According to SevenNet-0+D3(BJ) (machine-learned potential), ScGaCu₂O₄ (P-3m1) has a cell volume per atom of 11.9 A^3/atom.
According to PET-OMat-S (machine-learned potential), PtCo₄Mn₅ (P4/mmm) has an E_form of -0.11 eV per atom.
According to PET-MAD-S 1.6 (machine-learned potential), VNb₃Ta₂N₆ (P3m1) (uniaxially strained by +1% along [1-100]) has a cell volume per atom of 10.6 A^3/atom.
At the PBE+D2 level, 1T-titanium diselenide (P-3m1) shows a mean density of states in a window of roughly ±0.2 eV centred on E_F of 0.310 states/eV per atom and a Fermi velocity averaged over the Fermi surface of 4.195 10⁵ m/s.
According to DFT (PBEsol), AuPt (P-6m2) (+0.75% (0001) biaxial strain) (remark: doubtful) has a mean density of states in a window of roughly ±0.2 eV centred on E_F of 0.536 states/eV per atom.
At the GFN1-xTB (tight binding) level, Mo3TaS6Se2 (P3m1) shows a cell volume per atom of 18.0 A^3/atom.
According to DFT-LDA, Mn₂SSe (P4mm) (biaxially strained by +1.5% in the (001) plane, cell otherwise fixed) has a net magnetization of 0.00 Bohr magnetons per atom.
At the DFT (r2SCAN) level, BaAu4Sb2 (R-3m) (remark: doubtful: it includes the strain energy of another functional's geometry) shows an E_form of -0.39 eV per atom.
According to DFT (PBE), Sc₂GaN₃ (P3m1) has a G_H of 50.31 GPa, an isotropic Young's modulus in the Voigt–Reuss–Hill (VRH) scheme of 134.6 GPa, an elastic stiffness constant C11 of 231.4 GPa, an elastic stiffness constant C12 of 116.7 GPa and an elastic stiffness constant C13 of 116.2 GPa.
According to EAM (force field), Cu2AuAg (Pmm2) (+1% biaxial strain in the (001) plane) has a cell volume per atom of 14.8 A^3/atom.
According to DFT (PBE), YCoGa5 (P4/mmm) has a cell volume per atom of 17.5 A^3/atom.
According to DFT (r2SCAN), Pd3Nb2S8 (Pbam) has a directional harmonic mean hole mass ⟨1/m_h*⟩⁻¹ of 0.777 m_e.
According to DFT (PBEsol), monoclinic CoGe (C2/m) (+2.4% biaxial strain in the (001) plane) has a cell volume per atom of 13.3 A^3/atom.
According to HSEsol, a freestanding sheet of tin disulfide (SnS₂) (strained +4% along both in-plane axes) has a calculated bandgap energy of 2.42 eV.
At the DFT (PBEsol) level, a freestanding sheet of MoWS₃Se (uniaxially strained in-plane by +0.8%, normal to a shortest lattice vector) (remark: doubtful) shows a VBM depth below vacuum of 5.87 eV.
According to PET-MAD-S 1.6 (machine-learned potential), Al₂CuIr (P4/mmm) (at a pressure of 4 GPa) has a lowest zone-centre optic mode frequency (negative when imaginary) of 126.0 1/cm.
According to HSE06@PBE, Li5AgCl6 (P-3m1) (-4.5% uniaxial strain along [1-100], other dimensions held) has a calculated direct band gap of 5.076 eV.
At the DFT (PBEsol) level, Cd₂CaP₂ (P-3m1) (uniaxially strained by -1.6% along [11-20]) shows a lowest zone-centre optic mode frequency (negative when imaginary) of 77.99 1/cm.
At the PBE+U level, Ga₃GdDy₄ (I4/mcm) shows an E_form of -0.47 eV per atom.
According to GW (G0W0 from PBEsol), MoWSSe₃ (Cm) (shear strain of +5.4% between the [010] and [100] directions) (remark: doubtful: the k-points may have missed a band edge, or a crossing of bands) has a calculated bandgap energy of 1.12 eV.
According to PBE+D3, Al3PAs2 (Imm2) (remark: without LO-TO splitting) has a maximum zone-center phonon frequency (no LO-TO splitting) of 423 1/cm.
At the PET-OMat-S+D3(BJ) (machine-learned potential) level, MoWS₃Te (P3m1) shows a lowest zone-centre optic mode frequency (negative when imaginary) of 30.02 1/cm.
According to DFT (PBE), GaIn₃N₄ (P3m1) (-1% (0001) biaxial strain) has a cell length a of 3.458 angstrom, a lattice parameter c of 11.44 angstrom, a mass density of 6.589 g/cm³, a mean NN distance of 2.089 angstrom, a shortest bond length from N to its first coordination sphere of 1.949 angstrom and a largest N–ligand distance in the first coordination shell of 2.201 angstrom.
According to SevenNet-l3i5 (machine-learned potential), NiMnAs₂ (P-3m1) (remark: not the ground state) has a cell volume per atom of 15.3 A^3/atom.
At the DFT-LDA level, shandite-type Sn₂Ni₃S₂ shows a cell volume per atom of 15.3 A^3/atom. As measured, Sn2Ni3S2 (R-3m) has a volume of 16.25 Å³/atom (diffraction).
According to DFT (PBE), Zn5SSe2Te2 (R3m) has a calculated bandgap energy of 0.37 eV.
According to DFT (PBEsol), V₂Mg₃As₃ (R32) has an E_form of -0.07 eV per atom.
According to DFT (PBE), GeSi₄C₅ (Cm) (at a pressure of 8 GPa) has a cell volume per atom of 10.5 A^3/atom.
According to DFT (PBE), In₂Al₃N₅ (R-3m) (lattice parameters set to Sc₃In₂N₅ values) has a mean NN distance of 2.254 angstrom and an avg. NN distance at the Al site (6 neighbors) of 2.220 angstrom.
According to DFT (PBE), ψ-In₂Au₃ (+2% (0001) biaxial strain) has a mean density of states in a window of roughly ±0.2 eV centred on E_F of 0.297 states/eV per atom, a strain energy of 7.578 meV per atom and a ⟨σ_∥⟩ (tension positive) of 2.668 GPa.
According to PET-OMat-S (machine-learned potential), ZrV2IrSi4 (Pm) has a cell volume per atom of 14.5 A^3/atom.
According to DFT (PBEsol), Mn2PtNi5 (Cmmm) (-1% uniaxial strain along [100]) has a cell length a of 7.092 angstrom, a b of 7.218 angstrom, a lattice parameter c of 3.573 angstrom, a mass density of 10.87 g/cm³, a mean NN distance of 2.481 angstrom and a shortest bond length from Ni to its first coordination sphere of 2.453 angstrom.